DFT results

crystal & symmetry & system & observed & functional & remark & result \\
\hline
Gd2NiAs2 & P63/mmc & - & - & r²SCAN & the magnetic order is undecided & largest atomic magnetic moment 7.04 Bohr magnetons; saturation magnetization 0.00 T; Fermi-level spin polarization magnitude 0.0 %; energy of the lowest non-ferromagnetic order relative to the ferromagnetic state -2 meV per magnetic atom \\
MnPt3Sb8 & R-3 & - & - & r²SCAN & - & E$_{form}$ -0.41 eV/atom \\
monoclinic Al$_2$SiO$_5$ & P2$_1$/m & - & Al2SiO5 (Pnma): band gap = 9.1 eV (single crystal, XPS valence edge plus core-level electron energy loss onset) & HSE & - & calculated bandgap 6.92 eV \\
hexagonal ZrTa$_6$B$_4$C$_5$ & P$\bar{6}$m2 & - & - & r²SCAN & - & crystallographic density D$_x$ 12.51 g/cm³; energy relative to competing phases 18 meV/atom; energy of cohesion 8.02 eV/atom; N(E$_F$) 0.20 per eV per atom \\
monoclinic CeFe₁₀Al₂ & C2/m & - & - & r²SCAN & - & largest atomic magnetic moment 2.79 Bohr magnetons; saturation magnetization 1.54 T; Fermi-level spin polarization magnitude 53 % \\
tetragonal CeFe₄B₄ & P4₂/n & - & - & GGA-PBE & - & mean atomic volume 10.3 Å³/atom \\
monoclinic Si$_3$ON$_3$H & P2$_1$ & - & - & DD-r²SCANH & - & calculated bandgap 8.66 eV \\
tetragonal dirubidium pentafluoroaluminate & P4/mmm & - & - & r²SCAN & - & E$_{form}$ -3.52 eV/atom \\
LiCaCoF6 & C2/c & element: Li & - & r²SCAN+U & - & average Li binding energy 6.23 eV/atom; V$_{avg}$ for 100% Li extraction 6.23 V; volume expansion on Li insertion, relative to the empty host 3.3 %; energy above competing phases after complete Li removal 6 meV/atom; theoretical specific energy as a cathode material for lithium batteries 759 Wh/kg \\
W5BP2 & I4/mcm & - & - & r²SCAN & - & magnetic moment 0.00 Bohr magnetons per atom \\
layered lithium iron dioxide & R$\bar{3}$m & - & LiFeO2 (disordered rock salt, Fm-3m): bulk modulus = 152.8 GPa (300 K, synchrotron powder XRD) & r²SCAN+U & - & bulk modulus B$_0$ 131 GPa \\
scheelite SrWO4 & I41/a & - & - & an optimally tuned hybrid with spin-orbit coupling & - & calculated bandgap 7.07 eV \\
Sc3SnB & Pm-3m & - & - & r²SCAN & - & E$_{form}$ -0.69 eV/atom \\
rhombohedral Eu$_3$BiO$_6$ (europium bismuth oxide) & R3 & - & - & the Hubbard-I limit (on PBEsol, with multiplets scaled to measurement) & - & Ln valence from DFT+Hubbard-I 3; energy to transfer an electron from the filled bands into the 4f shell 2.9 eV \\
hexagonal La$_3$Y$_3$FePb$_2$ intermetallic & P$\bar{6}$2m & - & - & GGA-PBEsol & - & crystallographic density D$_x$ 7.28 g/cm³; N(E$_F$) 0.83 per eV per atom \\
rhombohedral CsRaF$_3$ (cesium radium fluoride) & R3c & - & - & r²SCAN+rVV10 & - & E$_{form}$ -3.55 eV/atom \\
trigonal Ir$_2$ZnSn$_2$ intermetallic & P$\bar{3}$m1 & - & - & r²SCAN & - & bulk modulus B$_0$ 159 GPa \\
LiVTc2O6 & R3 & - & - & r²SCAN+U & - & calculated bandgap 0.98 eV \\
orthorhombic RbMn$_4$AsTe$_3$ & Cmcm & - & - & r²SCAN+rVV10 & - & calculated bandgap 1.39 eV \\
hexagonal CsCa(CO$_3$)F & P$\bar{6}$2m & - & - & r²SCAN & - & crystallographic density D$_x$ 3.70 g/cm³; energy relative to competing phases -28 meV/atom; energy of cohesion 5.44 eV/atom \\
La2CrReN6 & Fm-3m & no spin & - & r²SCAN & - & mean atomic volume 11.7 Å³/atom \\
tetragonal CePt$_3$B (cerium platinum boride) & P4mm & - & bulk modulus = 155 GPa (synchrotron powder XRD in a diamond anvil cell with He) & GGA-PBE & - & bulk modulus B$_0$ 174 GPa \\
tetragonal Cs$_2$HgF$_4$ (cesium mercury fluoride) & I4/mmm & - & - & r²SCAN+rVV10 & - & crystallographic density D$_x$ 5.91 g/cm³; energy relative to competing phases -5 meV/atom; energy of cohesion 3.29 eV/atom \\
monoclinic SrMn$_2$NiAs$_2$ (strontium manganese nickel arsenide) & P2/c & - & - & r²SCAN & - & E$_{form}$ -0.63 eV/atom \\
chalcopyrite lithium selenoindate & - & - & LiInSe2 (Pna21): band gap = 2.83 eV (298 K); LiInSe2 (orthorhombic, Pna21): density = 4.47 g/cm³ & HSE & - & calculated minimum direct band gap 2.58 eV; crystallographic density D$_x$ 4.41 g/cm³; energy relative to competing phases -85 meV/atom \\
RbClO3 & R3m & - & - & r²SCAN+rVV10 & - & magnetic moment 0.00 Bohr magnetons per atom \\
monoclinic K$_2$Li$_3$Mn$_3$O$_8$ (potassium lithium manganese oxide) & C2 & - & - & r²SCAN+U & - & mean atomic volume 14.6 Å³/atom \\
monoclinic Be$_6$Fe$_2$O$_9$ (beryllium iron oxide) & Cm & - & - & r²SCAN+U & - & crystallographic density D$_x$ 3.74 g/cm³; energy relative to competing phases 175 meV/atom \\
rhombohedral Na$_3$LaBr$_6$ (sodium lanthanum bromide) & R3 & - & - & r²SCAN & - & high-frequency relative permittivity 2.94 \\
Zn2CoO4 & Imma & - & - & GGA-PBE & - & magnetic moment 0.00 Bohr magnetons per atom \\
NaYB2C6 & P-6m2 & - & - & r²SCAN & - & calculated bandgap 0.00 eV \\
rhombohedral lanthanum lutetium oxide & R$\bar{3}$ & - & - & r²SCANh & - & mean atomic volume 15.5 Å³/atom \\